First-principles data

Ca4 Cd1 Sn2 in R-3m | WC | average volume per atom 30.3 Å³ per atom
Ga1 Ge2 Ni2 Si1 in P1 | DFT-PBEsol | average volume per atom 13.9 Å³ per atom
UCuP2 in P4/nmm | PET-OMat-S (machine-learned potential) | average volume per atom 16.6 Å³ per atom
Ca6Mg2CN in P4/mmm, 2 + 2 superlattice | PET-MAD-S 1.6 (machine-learned potential) | average volume per atom 26.2 Å³ per atom
Ag1 Cu1 Mg4 Ru2 in P4/mmm, 3 + 3 superlattice | HSE12s | average volume per atom 15.5 Å³ per atom
face-centered tetragonal indium | DFT-r2SCAN | average volume per atom 26.6 Å³ per atom [observed: volume = 26.02 Å³/atom (diffraction)]
Ag4 Ge1 S2 Si1 Te4 in Cm, 2 + 2 superlattice | DFT-PBEsol | average volume per atom 26.4 Å³ per atom
Co1 Fe1 Pt2 in Pmm2 | PET-OMat-S (machine-learned potential) | average volume per atom 13.4 Å³ per atom
WIr2 in C2/m | PET-OMAD-S (machine-learned potential) | average volume per atom 14.5 Å³ per atom
Nb2SeS in Pmm2, 3 + 3 superlattice | PET-OMat-S (machine-learned potential) | average volume per atom 17.0 Å³ per atom
Pb4Cd2Se3S3 in Pmmn, 2 + 2 superlattice | DFT-r2SCAN | average volume per atom 26.0 Å³ per atom
full-Heusler Fe2TiGe in Fm-3m | DFT-PBEsol | average volume per atom 11.7 Å³ per atom